Calculated properties

HSE06 predicts that Rb₄AuICl₂ [P2/m, no. 10] has a calculated VBM–CBM gap of 3.79 eV.
HSE06 predicts that RbMgH₂F [P4/mmm, no. 123] has a calculated VBM–CBM gap of 3.80 eV.
HSE06 gives InGa2P3 [I-4m2] (+3% biaxial strain in the (001) plane, other dimensions held) a calculated VBM–CBM gap of 1.64 eV.
HSEsol gives InGa4PBi4 [R3m] a calculated VBM–CBM gap of 0.00 eV.
GW (G0W0 from PBE) predicts that alpha-GeSe has a calculated VBM–CBM gap of 1.30 eV. Experimentally, GeSe (Pnma) has a band gap of 1.2 eV (optical).
HSE06+D3(BJ) predicts that epsilon-InSe [P6̄m2, no. 187] ((0001)-plane biaxial strain: +1.2%) has a calculated VBM–CBM gap of 0.92 eV. Experimentally, unstrained InSe (P-6m2) has a band gap of 1.31 eV (4 K, near-band-edge photoluminescence peak).
AM05 gives LaCu2InO4 [P-3m1] (+3% biaxial strain in the (0001) plane) (remark: doubtful: the gap is so narrow that the bands may be crossed or inverted) a calculated VBM–CBM gap of 0.11 eV.
LDA gives LiYS₂ [R3̄m, no. 166] a calculated VBM–CBM gap of 1.53 eV.
r2SCAN+D3(BJ) gives Li3Sb [Fm-3m] a calculated VBM–CBM gap of 1.11 eV. As measured, it has a band gap of 1.25 eV (β).
HSE06 gives AuZn₃ [P6₃/mmc, no. 194] (in the unit cell of PdZn₃) a calculated VBM–CBM gap of 0.00 eV. In the lab, unstrained AuZn3 (primitive cubic, Pm-3n) shows a band gap of 0 eV (a metal, no gap).
DD-r2SCANH gives MgSnAs₂ [Pna2₁, no. 33] (in the unit cell of MgGeAs₂) a calculated VBM–CBM gap of 2.02 eV.
HSE06 predicts that Ga₅P₂AsBi₂ [C2, no. 5] has a calculated VBM–CBM gap of 0.58 eV.
HSEsol gives ordered In₀.₅Ga₀.₅Pd [Cmcm, no. 63] a calculated VBM–CBM gap of 0.00 eV.
DSH gives AgYS₂ [I4₁/amd, no. 141] a calculated VBM–CBM gap of 2.19 eV.
r2SCAN+D3(BJ)-ATM+SOC gives Cu₃Zn₂Al [Cmmm, no. 65] a calculated VBM–CBM gap of 0.00 eV.
LDA (VWN) predicts that BaZn2GaGe [I-4m2] has a calculated VBM–CBM gap of 0.00 eV.